DFT results

formula & symmetry & case & theory & remark & result & measured \\
\hline
Sn4S5Se3 & - & two-dimensional (2D) nanosheet, +4.8% in-plane biaxial strain & HSE06@PBE & - & computed direct gap E_g,dir 1.949 eV & - \\
fluorite TiO2 & - & - & DFT (PBE) & - & Hill shear modulus 82.29 GPa; Young's modulus (Voigt–Reuss–Hill average) 222.3 GPa; stiffness matrix element C12 76.08 GPa; stiffness matrix element C44 28.67 GPa; Hill-averaged Poisson ratio 0.350 & TiO2 (phase not stated): Young's modulus = 290 GPa (ceramic); TiO2 (rutile, P42/mnm): shear modulus = 113.6 GPa (298 K), Poisson's ratio = 0.281 (single crystal, 298 K, Hill average from single-crystal constants, Brillouin scattering) \\
Eu2Pt9Ga & Cmmm & - & PBE+U & - & total magnetic moment per atom 0.00 μ_B/atom & - \\
HfTi4Nb2N7 & R3m & - & MACE-MPA-0 (machine-learned potential) & - & stiffness matrix element C44 168.8 GPa & - \\
Hg2STe & P3m1 & - & SevenNet-0 (machine-learned potential) & - & stiffness matrix element C44 5.64 GPa; Hill-averaged Poisson ratio 0.426; polycrystalline longitudinal sound velocity 2.463 km/s; transverse sound velocity v_t of the polycrystalline aggregate 0.883 km/s; elastic Debye temperature θ_D 94.08 K & - \\
NbSe2 & - & two-dimensional (2D) nanosheet, +2.4% in-plane biaxial strain & SevenNet-0 (machine-learned potential) & without LO-TO splitting & highest-frequency Γ mode without LO–TO splitting 261 cm⁻¹ & - \\
Co2FeSi & Fm-3m & - & DFT (PBEsol) & - & bulk modulus K 226 GPa & - \\
Al5P3As2 & R3m & - & vdW-DF-C09 & - & conduction-band effective mass 0.33 mₑ & - \\
SiO2 & I41/amd & - & non-SCC DFTB (tight binding) & without LO-TO splitting & highest-frequency Γ mode without LO–TO splitting 1028 cm⁻¹ & SiO2 (rutile (stishovite), P42/mnm): highest zone-centre phonon = 967 cm⁻¹ (Raman scattering) \\
alpha-Pt2Si & - & -0.5% (001) biaxial strain & DFT (r2SCAN) & - & average volume per atom 15.4 A^3/atom & unstrained Pt2Si (I4/mmm): volume = 15.49 Å³/atom (diffraction) \\
B20 PtAl & - & 9 GPa & DFT (r2SCAN) & - & a-axis lattice constant 4.813 Å; density ρ 13.23 g/cm^3; ⟨d_NN⟩ 2.572 Å; minimum distance from Pt to its nearest neighbors 2.572 Å; maximum distance from Pt to its first-shell neighbors 2.587 Å; relative volume change -3.912 % & PtAl (B20, P213) at ambient pressure: a = 4.855 Å; PtAl (P213) at ambient pressure: density = 12.8 g/cm³ (X-ray) \\
Sr2ZrHfO6 & P4/mmm & - & AM05 & - & computed E_gap 3.43 eV & - \\
Y2BiO2 & I4/mmm & - & DFT (PBE) & doubtful & DOS within ~0.2 eV of E_F 0.122 states/eV per atom & - \\
VMoN2 & P-3m1 & - & MACE-MPA-0 (machine-learned potential) & - & ΔE_f -0.68 eV per atom & - \\
NdFeO3 & Pm-3m & - & DFT (PBEsol) & not the ground state & average volume per atom 10.7 A^3/atom & NdFeO3 (Pnma): volume = 11.82 Å³/atom (293 K, diffraction) \\
WMoIrPt & Pmm2 & +1% uniaxial deformation along [001] & SCAN & - & average volume per atom 14.6 A^3/atom & - \\
Sc3InN4 & C2/m & - & PET-OMAD-S+D3(BJ) (machine-learned potential) & - & average volume per atom 11.2 A^3/atom & - \\
W2MoO9 & Cmmm & - & PET-MAD-S 1.6 (machine-learned potential) & - & average volume per atom 14.9 A^3/atom & - \\
RuNbO4 & Cmmm & +2.4% (100) biaxial strain & DFT (PBE) & - & average volume per atom 11.8 A^3/atom & - \\
WP & Fm-3m & 10 GPa & WC & - & computed E_gap 0.00 eV & WP (Pnma) at ambient pressure: band gap = 0 eV (a metal, no gap) \\
Ba2H6CoO6 & P21/c & - & DFT (PBE) & - & a-axis lattice constant 5.974 Å; b lattice parameter 6.509 Å; unit cell dimension c 10.30 Å; density ρ 4.372 g/cm^3; ⟨d_NN⟩ 1.276 Å; interaxial angle β in the conventional cell 124.2 degrees & a = 6.085 Å (298 K, diffraction, on the paper's own axes) \\
Ti5Cr2Pd21 & P-3m1 & - & DFT (PBE) & - & ΔE_f -0.50 eV per atom & - \\
LiCu3O2 & R-3m & - & DFT (PBE) & without LO-TO splitting & highest-frequency Γ mode without LO–TO splitting 680 cm⁻¹ & - \\
YOCl & P4/nmm & - & SCAN & - & computed direct gap E_g,dir 5.573 eV & - \\
InAl2N3 & Cc & - & DFT (PBEsol) & - & average volume per atom 11.9 A^3/atom & - \\
tetragonal LaVO4 & - & - & DFT (PBEsol) & - & computed direct gap E_g,dir 3.036 eV & - \\
AuBiH4 & Cmmm & - & LAK & - & DOS within ~0.2 eV of E_F 0.185 states/eV per atom & - \\
MnFe & P4/nmm & - & DFT (PBEsol) & - & total magnetic moment per atom 1.48 μ_B/atom & - \\
calcite LuBO3 & R-3c & +2% biaxial strain in the (0001) plane & DFT (r2SCAN) & doubtful & ΔE vs. the undeformed cell 7.329 meV/atom & - \\
ThMn12-type Be12Ti & - & - & DFT (PBE) & - & a-axis lattice constant 7.318 Å; unit cell dimension c 4.166 Å; density ρ 2.323 g/cm^3; ⟨d_NN⟩ 2.161 Å; minimum distance from Ti to its nearest neighbors 2.568 Å; maximum distance from Ti to its first-shell neighbors 2.789 Å & a = 7.35 Å (Mn12Th type), density = 2.28 g/cm³ (ceramic) \\
SbAsNb2O8 & P1 & - & WC & doubtful: it includes the strain energy of another functional's geometry & ΔE_f -2.10 eV per atom & - \\
wurtzite GaN & P63mc & - & PW91 & - & bulk modulus K 185 GPa & bulk modulus = 210 GPa (wurtzite, Brillouin scattering) \\